| Compound | Space group | System | Theory | Remark | Result | experiment |
|---|---|---|---|---|---|---|
| ZrBa6S8(311) surface | Fm-3m | - | r²SCAN+rVV10 | - | surface energy 0.7 J/m² | - |
| Al3PdSc3Ge2 | P-62m | - | r2SCAN | - | volume 17 Å³ per atom | - |
| InAgTeSe | I212121 | - | r²SCAN+rVV10 | - | density 5.85 g/cm³; energy above competing phases 11 meV/atom; cohesive energy 3.14 eV/atom | - |
| Ag3La12KGe4S28 | P3 | - | r²SCANh | - | calculated band gap 2.7 eV | - |
| Ti2LuNaO6 | Pmc21 | - | HSE06 | - | calculated band gap 4.6 eV | - |
| Zn17ThY | R3m | - | r2SCAN | - | formation energy -0.3 eV per atom | - |
| Pb2K2Te3(111) surface | C2/c | - | r²SCAN+rVV10 | - | surface energy 0.3 J/m² | - |
| La2Ag5Al5 | Pmmm | - | r2SCAN | - | magnetic moment 0.0 μB per atom | - |
| Ti3La4O12 | R-3 | - | HSE06 | - | calculated least direct gap 4.57 eV; calculated band gap with spin-orbit coupling 4.55 eV | band gap = 3.9 eV (powder, diffuse reflectance), band gap = 3.95 eV (powder, diffuse reflectance onset) |
| AsSe2 | C2 | (001) surface | r²SCAN+rVV10 | - | surface energy 0.2 J/m² | - |
| FeCu3S4 | I-42m | - | HSE06 | - | volume 18 Å³ per atom | - |
| wolframite-type WMgO4 | - | - | r2SCAN | - | volume 11 Å³ per atom | volume = 10.98 Å³/atom (diffraction) |
| YCu3V4O12 | Im-3 | - | r2SCAN | - | largest atomic moment 0.86 μB; magnetisation 0.12 T; size of the spin polarisation at Fermi level 100 % | - |
| Cu2Te3 | C2/m | neutral Cu vacancy, in the copper-rich limit | r²SCAN+rVV10 | - | formation energy 0.1 eV | - |
| orthorhombic PtGe | - | - | r2SCAN | - | density 13.53 g/cm³; energy above competing phases -32 meV/atom; cohesive energy 5.24 eV/atom; states at Fermi level 0.24 per eV per atom | - |
| AlCuZr2 | Fm-3m | - | r2SCAN | - | density 6.17 g/cm³; energy above competing phases 99 meV/atom; cohesive energy 4.99 eV/atom; states at Fermi level 0.24 per eV per atom | - |
| half-Heusler BiPtDy | - | Se interstitial | r2SCAN | 4f moments left out | binding energy of one added Se atom -1.41 eV; volume that one added Se atom takes up 21.6 Å³; change of the cell's net moment with one Se atom added 0.00 μB | - |
| AgSbTe(201) surface | Pnma | - | r2SCAN | - | work function 4.5 eV | - |
| Ir3Ru5 | Pmm2 | - | r2SCAN | - | shear modulus 185 GPa; Young's modulus 473 GPa | - |
| ThCu2Rb2Se4 | C2/m | - | r2SCAN | - | volume 27 Å³ per atom | - |
| Nb2Ti3B6 | Cmmm | - | r2SCAN | - | formation energy -0.9 eV per atom | - |
| SnHgAg2S4(001) surface | I-42m | - | r2SCAN | - | ionization energy 5.5 eV | - |
| LaCuOSe | P4/nmm | Ni on Cu's site | r²SCAN, against HSE06's band edges | - | defect's donor level, below the conduction-band bottom 2.00 eV; defect's deepest level, from the nearer band edge 1.31 eV; dopant acceptor level above the valence-band top 1.31 eV | - |
| Pd5S8 | F-43m | - | r2SCAN | - | density 5.23 g/cm³; energy above competing phases 109 meV/atom; cohesive energy 3.67 eV/atom; states at Fermi level 0.08 per eV per atom | - |